Simulation summary

SmCo2Ge2 [I4/mmm], (101) surface, 3.7 Å film
functional: PBEsol+DMFT
largest screened d-shell local moment in the paramagnetic phase: 0.393 μB
instantaneous d-shell moment (maximum over sites): 1.456 μB
quasiparticle mass renormalization: 1.476

Sc2PdGa3 [P63/mmc], (10-10) surface, 4.6 Å film
functional: HSE06 hybrid DFT
workfunction: 3.56 eV

MgCd5HgTe7 [P1], Bi substituting for Te (site 5 of 7), 1 in 14
functional: r2SCAN meta-GGA
lattice parameter a: 4.587 Å
b lattice parameter: 10.44 Å
cell parameter along the c axis: 11.40 Å
average of the 4 shortest interatomic distances from the doping site: 2.856 Å
volume change per atom: 0.373 %

orthorhombic In$_2$GaAl$_2$As$_5$(010) [Imm2, No. 44], 8.3 Å thin film
functional: r2SCAN meta-GGA
ionization potential (IP): 5.28 eV

tetragonal Cr$_2$Co [I4/mmm, No. 139]
functional: optB88-vdW
density of states within about 0.2 eV of the Fermi energy: 0.743 states/eV per atom
mean Fermi speed: 3.506 10⁵ m/s

β-BiTaO$_4$, chromium on the bismuth site (CrBi) (site 1 of 2), substitution level 1/4
functional: DFT (PBEsol)
net spin magnetic moment per cell: 3 μB

Ba4Sr2O5N [C2], close pair
functional: r2SCAN meta-GGA
net spin magnetic moment per cell: 2 μB
maximum spin magnetic moment on a single atom: 0.657 μB

RhCu3Al6 [P3m1], (11-20) surface, 4.1 Å film
functional: r2SCAN meta-GGA
average nearest-neighbour interatomic distance: 2.465 Å
geometric slab thickness excluding atomic radii: 2.233 Å
shortest nearest-neighbor distance: 2.439 Å

orthorhombic CaAg$_2$GeS$_4$(100) [I222, No. 23], 16.9 Å thin film
functional: BEEF-vdW
remark: doubtful: it includes the strain energy of another functional's geometry
E$_{surf}$: 0.21 J/m²

tetragonal Sr$_5$O$_4$(001) [I4/m, No. 87], 10.4 Å thin film
functional: DFT (PBEsol)
ionization potential (IP): 2.27 eV

SrInB2O6 [R-3], neutral B vacancy, 40-atom cell, from the pure elements
functional: MACE-MPA-0 (machine-learned potential)
defect formation energy: 5.92 eV

monoclinic Al$_4$Ga$_2$PN$_5$ [C2, No. 5]
functional: r2SCAN meta-GGA
remark: doubtful: the cell and its end members may not have kept one structure
ΔE$_{mix}$ vs. Immm Al$_2$GaP$_3$ and Immm Al$_2$GaN$_3$: 244.0 meV/atom

HfTiPd4 [Cmmm]
functional: RPA@r2SCAN
formation enthalpy: -0.74 eV per atom

hexagonal IrCo$_5$(10$\bar{1}$0) [P$\bar{6}$2m, No. 189], 11.3 Å thin film
functional: HSE06 hybrid DFT
net magnetic moment μ: 1.79 μB per atom

tetragonal RhPtCu$_2$ [P4/mmm, No. 123], neutral copper vacancy (VCu), 32-atom host supercell
functional: HSE12s
density of states within about 0.4 eV of the Fermi energy: 0.841 states/eV per atom

triclinic YSc$_2$Hf$_3$C$_5$N [P1, No. 1]
functional: r2SCAN meta-GGA
volume per atom: 13.0 Å³ per atom

rhombohedral Hf$_4$Te$_3$SeH$_4$I$_4$ [R3m, No. 160]
functional: MACE-MPA-0+D3(BJ) (machine-learned potential)
volume per atom: 21.8 Å³ per atom

hexagonal Sr$_2$CoCuP$_2$(11$\bar{2}$0) [P$\bar{6}$m2, No. 187], 5.9 Å thin film
functional: HSE06 hybrid DFT
remark: doubtful: it includes the strain energy of another functional's geometry
E$_{surf}$: 0.66 J/m²

cubic ZnO$_2$ [Pa$\bar{3}$, No. 205], magnesium on the zinc site (MgZn), Mg doping level: 6.25%
functional: GW (G0W0 from r2SCAN)
calculated maximum gap around the Fermi energy: 5.088 eV
calculated energy of the lowest unoccupied state relative to the highest occupied state: 5.088 eV
experimental value: ZnO2 (Pa-3): band gap 4.5 eV (nanostructure, optical measurement)

rhombohedral NaCd$_4$P$_3$(11$\bar{2}$0) [R$\bar{3}$m, No. 166], 6.5 Å thin film
functional: PBEsol+D3(BJ)
remark: doubtful: it includes the strain energy of another functional's geometry
E$_{surf}$: 0.99 J/m²

tetragonal HfZrAuAg(110) [P4mm, No. 99], 4.9 Å thin film
functional: HSEsol
workfunction: 4.19 eV

tetragonal Ag$_5$Al$_4$ [I4/mmm, No. 139], neutral carbon interstitial (C$_{i}$), 27-site supercell, μ_Al at the Al-rich limit
functional: SG4
remark: doubtful: it includes the strain energy of another functional's geometry
defect formation energy: 1.96 eV

Ba2AuCu [R3m], (11-20) surface, 9.1 Å film
functional: r2SCAN+D4
density of states within about 0.2 eV of the Fermi energy: 0.624 states/eV per atom

HfSn2SiO8 [Immm], neutral Hf-on-Sn antisite, 24-atom cell, from the pure elements
functional: DFT (PBEsol)
defect formation energy: -5.42 eV